Computed values

Formula & Space group & System & Method & Remark & Result & measured \\
\hline
A15 Mo3Si & - & - & PET-OMAD-S (machine-learned potential) & without LO-TO splitting & ω_max(Γ) 340 1/cm & - \\
Cu2HgGeTeS2Se & Cm & - & LDA & doubtful: it includes the strain energy of another functional's geometry & E_form -0.24 eV/atom & - \\
delta′-NbN & P63/mmc & at 10 GPa & mBEEF & - & cell volume per atom 10.2 Å^3/atom & NbN (P63/mmc) at ambient pressure: volume = 10.55 Å³/atom (diffraction) \\
Hf3ZnN & Pm-3m & - & PBEsol & - & density of states within about 0.2 eV of the Fermi energy 0.507 states/eV per atom; isotropically averaged Drude plasma energy 3.955 eV; direction-averaged ρλ 14.57 10⁻¹⁶ Ω m² & - \\
TaNb5N6 & P-62m & - & PBEsol & - & lowest Γ-point phonon frequency excluding acoustic modes (imaginary reported as negative) 163.5 1/cm; e-ph resistivity at room temperature (I ∥ ab) 20.96 uOhm cm; phonon contribution to the c-axis resistivity at room temperature 14.34 uOhm cm; λ 0.187; electron mean free path λ (300 K) 13.64 nm & - \\
MgBe2ZnS4 & P-42m & - & PBEsol+U & - & cell volume per atom 17.1 Å^3/atom & - \\
Pb4Cd2Se5Te & P-3m1 & - & MACE-MPA-0 (machine-learned potential) & - & B0 45 GPa & - \\
LaTaPO & P4/nmm & - & LDA & - & density of states within about 0.2 eV of the Fermi energy 0.410 states/eV per atom & - \\
cubic BAs & F-43m & - & r2SCAN & - & B0 142 GPa & bulk modulus = 148 GPa (cubic) \\
NbNi4 & I4/m & - & PBEsol & - & cell volume per atom 11.6 Å^3/atom & - \\
Ni4GaAlSn2 & Pmmm & - & PBEsol & - & calculated VBM–CBM gap 0.00 eV & - \\
Y2S3 & C2/m & - & r2SCAN & - & ρ_calc 3.511 g/cm³; nearest-neighbor distance averaged over all atoms 2.716 Å; lattice constant a 6.862 Å; cell length b 11.86 Å; lattice parameter c 6.758 Å; lattice angle β of the conventional cell 109.5 deg & Y2S3 (monoclinic, P21/m): density = 3.87 g/cm³ (theoretical density) \\
Al4AsBi3 & R3m & - & PBEsol & - & lowest Γ-point phonon frequency excluding acoustic modes (imaginary reported as negative) 28.88 1/cm & - \\
Hg2Cd3S4Se & R3m & - & HSE06 & - & calculated smallest valence-to-conduction band gap at the same k-point 0.768 eV & - \\
CsAlC2S2O4 & P-1 & - & PBEsol & doubtful & effective mass of electrons 2.06 m_0 & - \\
RaMgPH & P3m1 & -1% (0001) biaxial strain & PET-MAD-S 1.6+D3(BJ) (machine-learned potential) & - & strain energy per atom 1.111 meV per atom; average of the two in-plane principal stresses (tension taken as positive) -0.779 GPa & - \\
inverse perovskite Ti3InN & - & +2% (001) biaxial strain & PET-OMat-S (machine-learned potential) & - & cell volume per atom 15.1 Å^3/atom & - \\
In2Ga2AlAs3P2 & Cm & - & PBEsol & - & empirically predicted hardness HV 5.631 GPa; longitudinal sound velocity vl (polycrystalline) 4.973 km s⁻¹; speed of sound (shear waves, polycrystal) 2.790 km s⁻¹; Debye temperature (elastic) 322.0 K & - \\
Mn2Al2SiGe & Imma & - & PBEsol+DMFT & - & calculated VBM–CBM gap 0.00 eV & - \\
RhSn2 & I4/mcm & - & HSE06 & - & calculated VBM–CBM gap 0.00 eV & band gap = 0 eV (C16, a metal, no gap) \\
Ag6TeO6 & R-3 & - & MACE-MPA-0 (machine-learned potential) & - & E_form -0.51 eV/atom & - \\
wurtzite GaN & P63mc & - & PET-MAD-S 1.6 (machine-learned potential) & - & lowest Γ-point phonon frequency excluding acoustic modes (imaginary reported as negative) 142.5 1/cm & - \\
K3Sr3P2Sb & P-62m & - & r2SCAN & - & cell volume per atom 33.0 Å^3/atom & - \\
Zr3PdZn2 & P4/mmm & - & PBEsol & - & elastic modulus C33 147.8 GPa; elastic modulus C44 49.58 GPa; isotropically averaged Drude plasma energy 3.649 eV; Drude ħω_p (ab-plane component) 3.722 eV; ħω_p,c 3.498 eV; direction-averaged ρλ 13.06 10⁻¹⁶ Ω m² & - \\